DFT results

* NaCoTaO$_{4}$ (P2$_{1}$/c, monoclinic): r²SCAN+U E$_{form}$ -2.45 eV per atom
* TaWRe (I4mm, tetragonal): r2SCAN bulk modulus K 305 GPa
* AgScMoO5 (Pna21): r2SCAN net magnetization 0.00 μ_B/atom
* Fe$_{2}$F$_{7}$ (Imma, orthorhombic): r²SCAN+U theoretical smallest direct gap 1.75 eV
* BaGa2TiO6 (C2/c): r2SCAN mass per unit volume 5.25 g/cm3, ΔE vs. competing phases 49 meV per atom, E$_{coh}$ 5.64 eV per atom
* SrSnTa$_{2}$O$_{7}$ (Ima2, orthorhombic): HSE06 E$_{form}$ -2.67 eV per atom
* InSnGeN$_{3}$ (Pna2$_{1}$, orthorhombic), no spin: r²SCAN+rVV10 mass per unit volume 5.90 g/cm3, E$_{coh}$ 4.17 eV per atom
* CrOsO4 (P2/c): r2SCAN μ_0M (r2SCAN) 0.00 T
* beryllium oxide (BeO) (Pa-3, cubic): HSE06 theoretical electronic band gap 7.54 eV [measured: BeO (wurtzite, P63mc): band gap = 10.6 eV]
* niobium oxyphosphate (NbPO$_{5}$) (P4$_{2}$/m, tetragonal): r2SCAN ε$_{elec}$ from r2SCAN 4.64
* Mg2ZrCrC2N2 (P6_3/mmc), temperature: 300: Boltzmann equation in r²SCAN (remark: without scattering by electrons or spins; metallic, and in good metals electrons carry most of the heat; the lattice part leaves out scattering by electrons, so may be too high) average lattice thermal conductivity at room temperature from the Boltzmann transport equation with r2SCAN 14.98 W m-1 K-1, minimum over directions of the lattice thermal conductivity κ$_{l}$ at room temperature from r2SCAN Boltzmann transport 7.85 W m-1 K-1, κ$_{L}$ anisotropy (max/min) at room temperature from the r²SCAN phonon BTE 2.36
* sodium pentasulfide (Na$_{2}$S$_{5}$) (Pccn, orthorhombic), no spin: HSE06 E$_{form}$ -0.52 eV per atom [measured: Na2S5 (Pnma): formation enthalpy = -410 kJ/mol, or -0.61 eV/atom (298.15 K)]
* SrBi$_{2}$NiSe$_{5}$ (P4/mbm, tetragonal): r2SCAN net magnetization 0.00 μ_B/atom
* Be$_{2}$AlO$_{2}$N (P6$_{3}$mc, hexagonal): r2SCAN mass per unit volume 3.02 g/cm3, E$_{coh}$ 5.97 eV per atom
* V4SiS8 (F-43m), (100) surface: r2SCAN valence band maximum below the vacuum level 5.24 eV
* VSiO$_{3}$ (R-3, rhombohedral): r²SCAN+U largest local moment 2.13 μB, net magnetization 0.00 T, E(lowest non-FM order) − E(FM) -340 meV per magnetic atom
* MnSnO$_{4}$ (P2$_{1}$/c, monoclinic): r²SCAN+U bulk modulus K 216 GPa
* AgInZrTe$_{4}$ (C2, monoclinic): r²SCAN+rVV10 E$_{form}$ -0.49 eV per atom
* Ni2Pd6Te (Cmmm): PBEsol (remark: the magnetic order is undecided) net magnetization 0.25 μ_B/atom
* NbVS$_{4}$ (Pmma, orthorhombic): r²SCAN+rVV10 elastic shear modulus 26 GPa, Young's modulus E 68 GPa
* LuZrO$_{3}$F (P2$_{1}$, monoclinic): r2SCAN mass per unit volume 7.66 g/cm3, ΔE vs. competing phases 42 meV per atom, E$_{coh}$ 7.14 eV per atom
* Rh2O3(II)-type Fe2O3 (Pbcn), (100) surface: r²SCAN+U E$_{surf}$ 1.16 J/m2 [measured: Fe2O3 (haematite, R-3c): mean surface energy = 1.357 J/m² (surface free energy in vacuo)]
* CuNiHfO$_{4}$ (P2/c, monoclinic): r²SCAN+U mass per unit volume 8.02 g/cm3, ΔE vs. competing phases 74 meV per atom
* Co$_{3}$WN$_{5}$ (P3m1, trigonal): r2SCAN average volume per atom 10.4 Å3/atom